At the CHGNet 0.3.0 (machine-learned potential) level, InAl3P4 (P3m1) shows an average volume per atom of 21.9 Å³/atom. At the LDA level, hexagonal diamond silicon (P6_3/mmc) shows an average volume per atom of 19.7 Å³/atom. As measured, Si (Fd-3m) has a volume of 20.02 Å³/atom (298 K, diffraction). At the HSE06@PBE level, a two-dimensional (2D) nanosheet of Sb4Se3S3 (remark: doubtful) shows an IP of 5.41 eV. At the PBE level, B4Al4NP7 (Cm) shows an average volume per atom of 14.9 Å³/atom. According to PET-MAD-S 1.6+D3(BJ) (machine-learned potential), wurtzite cadmium sulphide (P6_3mc) (-1.2% equibiaxial strain in (0001)) has an average volume per atom of 24.7 Å³/atom. Experimentally, unstrained CdS (P63mc) has a volume of 25.12 Å³/atom (diffraction). According to GW (G0W0@PBE), MgHgCl4 (P-4m2) (at 4 GPa) has a calculated band gap of 3.65 eV. At the HSE06@PBE level, In4AlBN6 (P3m1) (at 4 GPa) shows a calculated band gap of 1.15 eV. At the PBE level, NaPb (P4/mmm) shows an incompressibility of 22 GPa. According to MACE-MPA-0 (machine-learned potential), AgO (R3m) has an average volume per atom of 16.6 Å³/atom. In the lab, AgO (C2/c) shows a volume of 13.31 Å³/atom (diffraction). According to WC, Ni3Si (Pm-3m) (at 2.5 GPa) (remark: doubtful) has an electronic density of states near the Fermi level (within about 0.2 eV) of 0.447 states/eV per atom. At the PBEsol level, SrZrSi2 (Amm2) shows an a-axis lattice constant of 3.772 Å, a b-axis lattice constant of 4.047 Å, a c of 11.50 Å, a density of 4.445 g/cm^3 and an average nearest-neighbour interatomic distance of 2.665 Å. According to PBEsol, Ca3Cu2O4Cl2 (I4/mmm) (-1% equibiaxial strain in (001)) has an E_strained − E_unstrained of 2.677 meV/atom and an average in-plane normal stress (+ tensile, − compressive) of -3.166 GPa.